Simulation summary

Compound	Space group	Case	lab value	Theory	Remark	Result
Li2SbPO6	R-3, No. 148	-	-	vdW-DF-C09	-	B_0 166 GPa
Fe4ZnCdO8	Pmmn, No. 59	-	-	PBE+U	-	formation energy per atom -1.56 eV atom⁻¹
CoFe3Te4	P-4m2, No. 115	-	-	rev-vdW-DF2	-	formation energy per atom -0.04 eV atom⁻¹
SmSbTe	P4/nmm, No. 129	-	-	DFT-PBE	-	cell parameter a 4.389 Å; c-axis lattice parameter 9.436 Å; density 7.304 g cm⁻³; mean nearest-neighbour distance 3.160 Å; distance from samarium to the closest atom in its first coordination shell 3.189 Å; longest Sm–neighbour distance in the first coordination sphere 3.470 Å
γ-GaSe	R3m	+2% biaxial strain in the (0001) plane	unstrained GaSe (phase not stated): electron mass = 0.3 m_e (along c, direct-gap conduction band minimum)	PBE+D3(BJ)	-	electron band mass 0.07 m0
ordered ZrGa1.5Al1.5	P-4m2, No. 115	-	-	DFT-PBE	-	density of states within about 0.2 eV of the Fermi energy 0.467 states/eV per atom
H2TaNbO6	R32, No. 155	-	-	DFT (LDA)	-	calculated minimum direct energy gap 2.508 eV
24R-SiC	R3m	+2.4% biaxial strain in the (10-10) plane	unstrained SiC (27R, R3m): a = 3.079, c = 67.996 Å (hexagonal axes); unstrained SiC (2H wurtzite, P63mc): density = 3.2 g/cm³ (single crystal, X-ray density, X-ray diffraction)	DFT-PBE	-	cell parameter a 3.097 Å; c-axis lattice parameter 62.18 Å; density 3.046 g cm⁻³; mean nearest-neighbour distance 1.903 Å; distance from carbon to the closest atom in its first coordination shell 1.902 Å; longest C–neighbour distance in the first coordination sphere 1.944 Å
wurtzite lithium chloride	-	-	LiCl (Fm-3m): volume = 17.00 Å³/atom (diffraction)	PBE+D3	-	V/N 20.2 Å3/atom
Ge2SbBiO5	P3m1, No. 156	-	-	LAK	doubtful: it includes the strain energy of another functional's geometry	formation energy per atom -0.83 eV atom⁻¹
cobalt monogermanide	Pnma, No. 62	-	-	LAK	doubtful	density of states within about 0.4 eV of the Fermi energy 0.593 states/eV per atom
Al2In2P3Sb	Amm2, No. 38	ordered, space group Imm2	-	DFT-PBEsol	-	density 4.163 g cm⁻³; mean nearest-neighbour distance 2.464 Å; cell parameter a 4.136 Å; unit-cell parameter b 8.221 Å; c-axis lattice parameter 11.69 Å
Ag7LiO4	C2/m, No. 12	biaxially strained by +3% in the (100) plane	-	PBE+D3(BJ)	-	calculated minimum direct energy gap 0.214 eV
TiBaO2S	Pmm2, No. 25	-	-	DFT-PBEsol	-	lowest optical phonon frequency at Γ (imaginary shown as negative) -68.00 cm-1; average high-frequency dielectric constant 6.673; long-wavelength index of refraction (isotropic average) 2.583
ordered In0.25Ga0.75Se	P3m1, No. 156	-	-	PBE+rVV10L	-	formation energy per atom -0.53 eV atom⁻¹
WC-type VN	P-6m2	-	VN (fcc, Fm-3m): formation enthalpy = -217.1 kJ/mol, or -1.125 eV/atom	BLYP	doubtful: it includes the strain energy of another functional's geometry	formation energy per atom -1.04 eV atom⁻¹
ordered Ga0.75Al0.25Sb	Amm2, No. 38	under uniaxial strain of +1% in the [010] direction	-	PBE0@PBE	-	calculated minimum direct energy gap 1.601 eV
rock-salt indium mononitride	Fm-3m, No. 225	-	-	DFT-PBE	doubtful	density of states within about 0.2 eV of the Fermi energy 0.016 states/eV per atom
B2 CoHf	Pm-3m, No. 221	-	volume = 15.84 Å³/atom (diffraction)	DFT (LDA)	doubtful	V/N 14.5 Å3/atom
indium monoiodide	Cmcm, No. 63	-	-	GW (G0W0@PBEsol)	-	calculated energy gap 1.89 eV
zirconium(IV) silicate	I-4m2, No. 119	-	ZrSiO4 (I41/amd): volume = 10.90 Å³/atom (diffraction)	rigid-ion Morse (force field)	doubtful: it relaxed to a cell whose proportions differ from the given one's by over 8%	V/N 11.7 Å3/atom
CdGeI6	-	2D form, ε_biax = +1.6% in plane	-	DFT-PBEsol	-	ionization energy 6.15 eV
cuprous tetrachloroaluminate	P2/m, No. 10	under uniaxial strain of +2.4% in the [100] direction	-	DFT (r2SCAN)	doubtful	directionally averaged hole effective mass (harmonic mean) 5.128 m0
Na2ClF	P4/mmm, No. 123	-	-	DFT-PBE	-	Hill-averaged shear modulus G_H 18.16 GPa; Hill Young's modulus E_H 45.20 GPa; second-order elastic constant C11 53.90 GPa; second-order elastic constant C12 19.88 GPa; second-order elastic constant C13 13.62 GPa
CoPdSi4	I41/amd	-	-	DFT-PBEsol	-	V/N 14.0 Å3/atom
Hf2CaBaO6	P4/mmm, No. 123	-	-	DFT-PBEsol	-	lowest optical phonon frequency at Γ (imaginary shown as negative) -140.9 cm-1
InS	-	sheet, +1% biaxial strain in its plane	-	DFT (r2SCAN)	-	electron affinity χ 3.62 eV
Sn2Zn3Pt3	Pmm2, No. 25	under uniaxial strain of +1% in the [100] direction	-	DFT (r2SCAN)	-	calculated energy gap 0.00 eV
ordered Mg0.75Zn0.25O	Pm-3m, No. 221	+2% (001) biaxial strain, out-of-plane dimension fixed	-	DFT-PBE	-	calculated energy gap 1.86 eV
elemental rhodium	-	-	C11 = 412.6 GPa (single crystal, 300 K), C12 = 194 GPa (single crystal), C44 = 184 GPa (fcc, 300 K), plasma energy = 4.16 eV (from infrared Drude fit, optical)	DFT-PBEsol	-	density of states within about 0.2 eV of the Fermi energy 1.273 states/eV per atom; avg. Fermi velocity v_F 6.180 10⁵ m/s; second-order elastic constant C11 472.9 GPa; second-order elastic constant C12 209.6 GPa; second-order elastic constant C44 211.9 GPa; direction-averaged Drude plasma frequency 10.20 eV
PdPtTe4	P2/m, No. 10	biaxially strained by +2% in the (001) plane	-	DFT-PBEsol	-	V/N 24.7 Å3/atom
TaTe2	-	sheet, +3% biaxial strain in its plane	-	DFT (LDA)	-	density of states within about 0.2 eV of the Fermi energy 0.928 states/eV per atom; E(ε) − E(0) 18.52 meV atom⁻¹; mean in-plane stress (σ_xx + σ_yy)/2 (negative in compression) 2.829 N/m